{"formula": "Ruddlesden-Popper Ba₂SnO₄", "case": "-3% biaxial strain parallel to (110)", "xc": "PBEsol", "mean atomic volume [A^3/atom]": 15.6, "lab value": "unstrained Ba2SnO4 (I4/mmm): volume = 16.17 Å³/atom (diffraction)"}
{"formula": "1:2 ordered perovskite Ba₃MgNb₂O₉", "xc": "BLYP", "mean atomic volume [A^3/atom]": 14.6, "lab value": "volume = 13.65 Å³/atom (diffraction)"}
{"formula": "LiFeP₂O₇", "sg": "P2₁, monoclinic", "case": "uniaxial strain ε = -2% along [001]", "xc": "PBE", "remark": "not the ground state", "mean atomic volume [A^3/atom]": 12.2, "lab value": "unstrained LiFeP2O7 (P21): volume = 11.60 Å³/atom (diffraction)"}
{"formula": "cubic KMnF₃", "xc": "MACE-MPA-0 (machine-learned potential)", "mean atomic volume [A^3/atom]": 15.6, "lab value": "volume = 14.65 Å³/atom (293 K, diffraction)"}